Computed values

Formula, Space group, Case, observed, Theory, Remark, Highest phonon wavenumber at q = 0 (without LO–TO splitting) [cm-1]
Cd2OS, No. 156, at 2 GPa, -, DFT (LDA), without LO-TO splitting, 436
titanium diselenide, No. 136, -, -, HISS, without LO-TO splitting, 342
BAl4Sb5, No. 8, -, -, DFT-r2SCAN, without LO-TO splitting, 522
CsRbCaI4, I4mm, -, -, DFT-PBEsol, without LO-TO splitting, 196
Ba2CdSbO6, No. 225, -, -, vdW-DF2, without LO-TO splitting, 623
Li2ZnSnSeTe3, Cm, -, -, MACE-MPA-0 (machine-learned potential), without LO-TO splitting, 336
Fe5SiAs, No. 123, -, -, MACE-MPA-0 (machine-learned potential), doubtful: it relaxed to a cell whose proportions differ from the given one's by over 8%; without LO-TO splitting, 323
HgIn4As4S, No. 160, -, -, SevenNet-l3i5+D3(BJ) (machine-learned potential), without LO-TO splitting, 288
LuRhAu2, No. 123, -, -, PET-OMat-S (machine-learned potential), without LO-TO splitting, 159
H4GeNCl3, No. 146, at 2 GPa, -, vdW-DF2, without LO-TO splitting, 3280
NbIrPb, No. 216, -, -, PET-OMAD-S (machine-learned potential), without LO-TO splitting, 175
SbNO, No. 9, +1% biaxial strain parallel to (001), -, DFT-r2SCAN, without LO-TO splitting, 887
NbVMo2, No. 216, -, -, DFT-PBEsol, without LO-TO splitting, 282
CaAlSnH, No. 156, -, -, DFT-PBEsol, without LO-TO splitting, 1305
Na2PbCdCl6, No. 146, -, -, DFT-PBEsol, without LO-TO splitting, 246
RuPtNiSi3, No. 160, -, -, PET-OMat-S (machine-learned potential), without LO-TO splitting, 390
BaSnSeO6, P312, -, -, DFT-r2SCAN, without LO-TO splitting, 675
CdI2-type silicon disulfide, -, -1.5% biaxial strain parallel to (0001), "unstrained SiS2 (bulk chain structure of edge-sharing tetrahedra, Ibam): highest zone-centre phonon 630 cm⁻¹ (Raman)", r2SCAN+D3(BJ), without LO-TO splitting, 597
β-bismuth tetratitanate, -, -, -, MACE-MPA-0 (machine-learned potential), without LO-TO splitting, 863
Ba2CrSbO6, No. 225, -0.75% biaxial strain parallel to (111), -, PET-OMat-S (machine-learned potential), without LO-TO splitting, 721
Cd4Zn3S6Se, No. 160, -, -, DFT-PBEsol, without LO-TO splitting, 331
GaSc2In2N5, No. 12, -, -, PET-OMAD-S (machine-learned potential), without LO-TO splitting, 592
AlBNP, Pmc21, +1.5% biaxial strain in the (100) plane, -, DFT-PBEsol, without LO-TO splitting, 861
BaLaCuSe3, No. 63, in the BaYCuSe3 lattice, -, DFT-r2SCAN, without LO-TO splitting, 225